Computed values

According to DFT (r2SCAN), YSc4AlN6 in P-3m1 has a direction-averaged hole mass m_h (harmonic mean) of 0.412 m0, a Hill shear modulus of 144.5 GPa, a Young's modulus (Voigt–Reuss–Hill average) of 352.1 GPa, a C11 of 402.5 GPa and a C12 of 123.6 GPa.
At the DFT (LDA) level, AgAl3Sb2Te2 in P-4m2 (remark: doubtful: it includes the strain energy of another functional's geometry) shows a heat of formation of -0.19 eV/atom.
At the LMBJ level, ZrAuGa in F-43m shows an average electron effective mass of 0.44 m0.
At the DFT (LDA) level, AlP in P42/mnm (+1.5% biaxial strain in the (100) plane) (remark: without LO-TO splitting) shows an ω_max(Γ) of 456 cm^-1.
According to DFT-PBEsol, BaCu2S2 in I41/amd (biaxial ε_∥ = -2%, (001) plane) (remark: without LO-TO splitting) has an ω_max(Γ) of 402 cm^-1.
According to PBEsol+U, Mg2NiO3 in Immm (-1% uniaxial strain along [100]) has a largest on-site spin moment of 1.748 μ_B, a total energy per atom referenced to zero strain of 0.929 meV per atom and a uniaxial normal stress (compression negative) of -3.183 GPa.
At the MACE-MPA-0 (machine-learned potential) level, V6Mo3ZnSn2 in Immm shows a bulk modulus K of 180 GPa.
According to hybrid DFT (HSE06), CdZn2STe2 in I-4m2 (uniaxial strain ∥ [001]: -3%) has a lowest zone-centre optic mode frequency (negative when imaginary) of 41.29 cm^-1.
At the hybrid DFT (HSE06) level, NaCdIrH6 in F-43m (at a pressure of 5 GPa) shows a cell parameter a of 6.791 Å, a mass density of 7.076 g/cm³, a mean nearest-neighbour (NN) spacing of 1.820 Å, a distance from cadmium to the closest atom in its first coordination shell of 2.401 Å, a longest Cd–neighbour distance in the first coordination sphere of 2.401 Å and a volumetric change of -6.963 %.
According to DFT (LDA), HgSnAsSb in R3m has a calculated bandgap of 0.00 eV.
At the TPSS level, ScBr2I in P63/mmc shows a D(E) averaged from about 0.2 eV below to about 0.2 eV above E_F of 0.767 states/eV per atom.
According to BEEF-vdW, Cu2CoBr4 in I-42m (remark: doubtful) has a direction-averaged hole mass m_h (harmonic mean) of 1.739 m0.
According to GFN1-xTB (tight binding), GeSiC in Imm2 has a D(E) averaged from about 0.2 eV below to about 0.2 eV above E_F of 0.081 states/eV per atom.
At the MACE-MPA-0+D3(BJ) (machine-learned potential) level, CaH2CdO2Cl2 in P3m1 shows a V/N of 15.5 Å3/atom.
At the hybrid DFT (HSE06) level, NbSi2 in P21/m shows a D(E) averaged from about 0.4 eV below to about 0.4 eV above E_F of 0.303 states/eV per atom.
According to HSE03, Cu5AuGa2 in I4/mmm has a D(E) averaged from about 0.4 eV below to about 0.4 eV above E_F of 0.246 states/eV per atom.
According to DFT (r2SCAN), ZrHf2Ru3 in P4/mmm has a ρλ along the c-axis of 21.83 10⁻¹⁶ Ω m².
According to HSE12s, Ag5Sn in R32 (remark: doubtful: the k-mesh, or the interpolation on it, may be too coarse) has a D(E) averaged from about 0.2 eV below to about 0.2 eV above E_F of 0.254 states/eV per atom.
At the PET-MAD-S 1.6 (machine-learned potential) level, WTiSi in Pmmn shows a V/N of 15.4 Å3/atom.
At the DFT (LDA) level, Ti2Co in I4/mmm shows a net spin moment of 0.00 μB/atom.
According to WC, LaGdCo6B4 in P6/mmm has a net spin moment of 0.58 μB/atom.
At the vdW-DF3-opt2 level, Au2AgSn in P4/mmm shows a heat of formation of -0.09 eV/atom.
According to LAK, NbMo in Cmmm has a V/N of 17.6 Å3/atom.
At the DFT-PBEsol level, NaCl-type NaBr (at a pressure of 1.5 GPa) shows a cell parameter a of 5.811 Å, a mass density of 3.483 g/cm³, a mean nearest-neighbour (NN) spacing of 2.906 Å, a distance from sodium to the closest atom in its first coordination shell of 2.906 Å, a longest Na–neighbour distance in the first coordination sphere of 2.906 Å and a volumetric change of -5.820 %. Experimentally, NaBr (Fm-3m) at ambient pressure has a = 5.97 Å (298 K). Experimentally, NaBr (cubic, Fm-3m) at ambient pressure has a density of 3.21 g/cm³ (293 K).
According to DFT-PBEsol, Mg2ScZn in F-43m has a C44 of 55.53 GPa, a directionally averaged bare plasma frequency of 4.722 eV, an orientation-averaged ρλ product of 13.49 10⁻¹⁶ Ω m², a ν_H of 0.240, a longitudinal sound velocity v_l (polycrystalline) of 5.482 km s⁻¹ and a transverse sound velocity v_t of the polycrystalline aggregate of 3.206 km s⁻¹.
According to PET-OMat-S (machine-learned potential), AgIr2Cu in P4/mmm has a bulk modulus K of 190 GPa.
At the DFT (r2SCAN) level, LaNiAl3 in I-4m2 (in the LaNiGa3 lattice) shows a D(E) averaged from about 0.2 eV below to about 0.2 eV above E_F of 0.504 states/eV per atom.
According to DFT-PBEsol, NbTiSi in I4/mmm has a V/N of 15.4 Å3/atom.
At the PET-OMat-S (machine-learned potential) level, L12 TiPt3 (uniaxial strain ∥ [111]: +1%) shows a V/N of 15.4 Å3/atom. As measured, unstrained TiPt3 (Pm-3m) has a volume of 14.80 Å³/atom (diffraction).
At the DFT (LDA) level, inverse perovskite Sc3InN (uniaxial strain ∥ [111]: -3%) shows a V/N of 16.5 Å3/atom. In the lab, unstrained Sc3InN (Pm-3m) shows a volume of 17.60 Å³/atom (diffraction).
According to M08-SO, FrAsN2 in Fd-3m has a calculated minimum direct band gap of 4.004 eV.
According to mBEEF, HfSnGe2O8 in Cmm2 (remark: doubtful: it includes the strain energy of another functional's geometry) has a heat of formation of -2.28 eV/atom.